Computed values

Formula & Space group & Case & Theory & Remark & Result & measured \\
\hline
BeGeAs₂ & I4̄2d & - & PET-MAD-S 1.6 (machine-learned potential) & - & shear modulus (Hill average) 51.18 GPa; Young's modulus (Hill average) 123.5 GPa; elastic constant C11 119.0 GPa; elastic constant C12 45.31 GPa; elastic constant C13 45.19 GPa; elastic constant C33 120.9 GPa & - \\
La3CuO6 & P2/m & - & HSE06 hybrid DFT & - & shortest distance between two atoms 1.846 Å & - \\
Ca2Ag4Zn3Al & P-4m2 & neutral Ag vacancy (site 2 of 3), 30-atom cell & r2SCAN+SOC & doubtful & density of states within about 0.4 eV of the Fermi level 0.403 states/eV per atom & - \\
YbHBr & P4/nmm & - & HSE06 hybrid DFT & - & lattice constant a 3.846 Å; lattice constant c 8.731 Å; density 6.529 g/cm³; mean distance to the nearest neighbour 2.564 Å; mean distance from Br to its 13 nearest neighbours 3.438 Å & a = 3.911 Å (powder, Guinier X-ray diffraction) \\
LuTeH(112̄0) surface & P6̄m2 & 9.6 Å slab & HSE06 hybrid DFT & - & ionization potential 5.23 eV & - \\
ZrTiN₂(101̄0) surface & P3̄m1 & 6.3 Å slab & HSE06 hybrid DFT & - & calculated band gap 0.00 eV & - \\
In2AlGa2P4As & Cm & - & DFT (PBEsol) & - & volume 22.6 Å³ per atom & - \\
MgAl2O4 spinel & Fd-3m & Bi substituting for Mg, 1 in 8 & optB88-vdW & doubtful: it includes the strain energy of another functional's geometry & substitution energy 8.99 eV & - \\
Sc₅AuAl₄(1 1 0) surface & P4/mmm & 7.1 Å slab & HSEsol & - & work function 4.04 eV & - \\
InBiS₂ & Cm & - & rVV10 & - & shear modulus (Hill average) 14.13 GPa; Young's modulus (Hill average) 37.36 GPa; Poisson's ratio (Hill average) 0.322 & - \\
SnGe₃Si₁₂ & Cm & - & HISS & - & calculated widest gap near the Fermi level 0.611 eV; calculated gap between filled and empty levels 0.611 eV & - \\
MnVCrWO₈ & Cmm2 & - & r2SCAN meta-GGA & doubtful: the average over energy may be far from the value at the Fermi level itself, and can even change the other way & density of states within about 0.4 eV of the Fermi level 0.233 states/eV per atom & - \\
ZrFeSb & P63mc & (11-20) surface, 8.6 Å film & r2SCAN meta-GGA & doubtful & work function 3.97 eV & - \\
InSb-IV & Cmcm & Li substituting for In (site 1 of 2), 1 in 12 & HSE06 hybrid DFT & - & substitution energy -0.36 eV & - \\
TiBi₂ & Fddd & - & DFT (PBEsol) & - & density of states within about 0.4 eV of the Fermi level 0.593 states/eV per atom; shear modulus (Hill average) 42.67 GPa; Young's modulus (Hill average) 109.1 GPa; Poisson's ratio (Hill average) 0.279; longitudinal speed of sound in a polycrystal 3.563 km/s; transverse speed of sound in a polycrystal 1.973 km/s & - \\
SrAl6HfO12 & C2 & neutral Al vacancy (site 4 of 4), 40-atom cell & RS-DDH & - & calculated gap between filled and empty levels 2.709 eV; net spin moment of the cell 3 μB; largest spin moment on one atom 0.436 μB & - \\